Calculated properties

Calculations on orthorhombic OsB2 with isotropic Eliashberg theory in PBEsol yield a superconducting transition temperature from isotropic Eliashberg theory of 1.0 K. In the lab, it shows a superconducting temperature of 2.1 K (by heat capacity, on a single crystal).